First-principles data

Within GGA-PBEsol, rhombohedral Sc3GaH12 in #166 is found to have a computed smallest direct gap of 1.161 eV.
Within GGA-PBE, orthorhombic AlB3N4 in #44 is found to have a computed smallest direct gap of 2.912 eV.
wurtzite cadmium sulfide (ε_biax = -1% in the (10-10) plane) was studied in HSE06@PBE, where its computed smallest direct gap equals 2.129 eV. In experiments on unstrained CdS (P63mc), the band gap is 2.42 eV.
Within r2SCAN0, Hf2ZrTiO8 in Pm (-2.4% biaxial strain in the (001) plane) is found to have a computed smallest direct gap of 5.692 eV.